rVV10 gives ZrMo3Te8 (space group Pm) (at 1 GPa) a longest distance from Mo to its first shell of neighbours of 3.089 Å and a change in volume of -2.310 %.
PBEsol gives MgSiO3 (space group Cm) (+1.5% biaxial strain in the (100) plane) an energy relative to the unstrained cell of 2.427 meV/atom and a mean in-plane stress, positive in tension of 2.798 GPa.
HSE06 predicts that TiO2 (space group P42/mnm) (using the SnO2 cell parameters) has a theoretical band gap of 2.79 eV. In experiments on unstrained TiO2 (rutile, P42/mnm), the band gap is 3.03 eV.
LDA gives SnSi4C3Ge2 (space group R3m) (under an applied pressure of 8 GPa) a change in volume of -5.528 %.
PBE gives SbGaNAs (space group Pmm2) a density of 5.801 g/cm³, a mean distance to the nearest neighbour of 2.244 Å, a lattice constant a of 3.563 Å, a lattice constant b of 4.359 Å, a lattice constant c of 5.167 Å and a mean distance from the Sb site to its 2 nearest neighbours of 2.313 Å.
mBJ predicts that chalcopyrite CuInSe2 (space group I-42d) has a theoretical band gap of 0.30 eV. In experiments on it, the band gap is 1.0 eV (chalcopyrite, direct).
PBEsol predicts that an ultrathin sheet of AlSe has a mean in-plane Young's modulus of the sheet of 31.33 N/m.
PBE gives ordered Hf0.25Zr0.75S2 (space group Pmm2) an energy of formation of -1.32 eV/atom.
r²SCAN+D3(BJ) predicts that ordered WS0.5Se0.5Te (space group P3m1) (biaxially strained by -3% in the (0001) plane) has a lattice constant a of 3.277 Å, a lattice constant c of 13.64 Å, a density of 9.605 g/cm³, a mean distance to the nearest neighbour of 2.543 Å, a shortest distance from Te to its first shell of neighbours of 2.693 Å and a longest distance from Te to its first shell of neighbours of 2.700 Å.
PBEsol gives Ru2PtNiGe4 (space group Pm) a shortest distance from Pt to its first shell of neighbours of 2.466 Å and a longest distance from Pt to its first shell of neighbours of 3.206 Å.
r²SCAN predicts that AlP (space group P-6m2) has a density of states within about 0.2 eV of the Fermi level of 0.269 states/eV per atom, a mean Fermi velocity of 12.30 10⁵ m/s and an energy relative to the wurtzite structure of 606.8 meV/atom.
LDA predicts that B1 GeC has a density of states within about 0.2 eV of the Fermi level of 0.422 states/eV per atom and a mean Fermi velocity of 6.974 10⁵ m/s.
LDA predicts that Ti3NbC4 (space group P-43m) (+2% strain applied along the [110] axis) has a density of 4.600 g/cm³, a mean distance to the nearest neighbour of 2.023 Å, a shortest distance from Ti to its first shell of neighbours of 2.020 Å, a longest distance from Ti to its first shell of neighbours of 2.028 Å and a mean transverse strain of -0.793 %.
PBEsol predicts that VNb2TaO8 (space group P2/m) ((100) plane strained biaxially by -1.5%, remaining dimensions unchanged) has a density of states within about 0.4 eV of the Fermi level of 0.444 states/eV per atom, a spin polarisation near the Fermi level of 32.92 %, a largest spin moment on one atom of 1.625 μB, an energy relative to the unstrained cell of 7.633 meV/atom and a mean in-plane stress, positive in tension of -7.350 GPa.
PET-OMAD-S (machine-learned potential) predicts that Hg6TeS2Se3 (space group C2) has an energy of formation of -0.18 eV/atom.
PET-OMat-S (machine-learned potential) predicts that hcp Co (space group P63/mmc) (+0.8% biaxial strain in the (0001) plane) has a volume of 10.9 Å³/atom. When unstrained Co (P63/mmc) is measured, the volume is 11.07 Å³/atom (diffraction).